PBE0 run on hexagonal BeSc2P2S (#187), P = 6 GPa finished: calculated band gap = 1.47 eV
HSE run on WS2, 2D form, in-plane εxx = εyy = -1.5% finished: calculated band gap = 2.56 eV
HSE run on rhombohedral Cs2GeCl3I3 (#160) finished: calculated band gap = 1.09 eV
HSE06@PBE run on Cd2SnGeO6 (R3), +2.4% biaxial strain in the (0001) plane, other dimensions held finished: calculated band gap = 2.21 eV
GGA-PBE run on orthorhombic In5PAs2Sb2 (#44), biaxial ε∥ = -1.5%, (001) plane finished: calculated band gap = 0.00 eV
DFT-LDA run on Cu2In2SSe3 (C2), +1.5% biaxial strain in the (100) plane finished: calculated band gap = 0.00 eV [expt.: CuInSe1.5S0.5 (alloy, I-42d): band gap = 1.1 eV (film, 295 K, optical transmission)]
GW (G₀W₀@PBE) run on YInN2 (R-3m) finished: calculated band gap = 2.33 eV
HSE06@PBE run on InGaN2 (P3m1), -2% biaxial strain in the (0001) plane finished: calculated band gap = 1.35 eV [expt.: In0.5Ga0.5N (alloy, wurtzite, P63mc): band gap = 1.75 eV (film, 295 K, optical absorption)]
PW91 run on cubic HfO2 finished: calculated band gap = 3.84 eV [expt.: HfO2 (monoclinic, P21/c): band gap = 6.0 eV (approximate)]
HSE run on SnSb2Te4, 2D form, in-plane εxx = εyy = +2.4% finished: calculated band gap = 0.75 eV
rev-vdW-DF2 run on orthorhombic Ta2MoCN2 (#38) finished: calculated band gap = 0.00 eV
GGA-PBE run on ZrGe2N4 (R3m) finished: calculated band gap = 0.75 eV
GW (G₀W₀@PBE) run on orthorhombic SnSiO4 (#65) finished: calculated band gap = 4.17 eV
PBE0 run on anatase TiO2, +3% shear, axes [100] and [001] finished: calculated band gap = 4.38 eV [expt.: unstrained TiO2 (anatase, I41/amd): band gap = 3.2 eV]
HSE06@PBE run on rhombohedral Ba2BiTaO6, biaxial ε∥ = +0.8%, (10-10) plane (remark: doubtful: the cells may differ in a second way, such as a distortion that only some of them made, so their differences needn't come from the stated change) finished: calculated band gap = 3.57 eV [expt.: Ba2BiTaO6 (R-3): band gap = 3.2 eV (film, 40 nm, optical absorption)]
HSE06@PBE run on orthorhombic AlB3P4 (#44) finished: calculated band gap = 1.09 eV
PBE0 run on zinc-blende CdS (F-43m), +3% biaxial strain in the (001) plane, other dimensions held finished: calculated band gap = 2.27 eV [expt.: unstrained CdS (sphalerite, F-43m): band gap = 2.4 eV]
HSE06@PBE run on anti-CdCl2-type Cs2O, biaxial ε∥ = -1.2%, (0001) plane finished: calculated band gap = 2.31 eV [expt.: unstrained Cs2O (R-3m): band gap = 2.0 eV (approximate)]
PBE+D3(BJ) run on rhombohedral Zn2SeTe (#160) finished: calculated band gap = 0.61 eV [expt.: ZnSe0.5Te0.5 (alloy, F-43m): band gap = 2.3 eV]
PW91+U run on orthorhombic TlTiOSe (#25) finished: calculated band gap = 0.00 eV
PBE0@PBE run on Ge3Si3N8 (Imm2), -2.25% biaxial strain in the (001) plane finished: calculated band gap = 4.01 eV
HSE06@PBE run on In3GaP3As (Pmm2), +2.4% biaxial strain in the (001) plane finished: calculated band gap = 1.03 eV
GFN1-xTB (tight binding) run on monoclinic SnGe13 (#8), biaxial ε∥ = -3%, (010) plane finished: calculated band gap = 0.00 eV
GW (G₀W₀@PBE) run on rhombohedral Zn2SSe (#160) finished: calculated band gap = 2.61 eV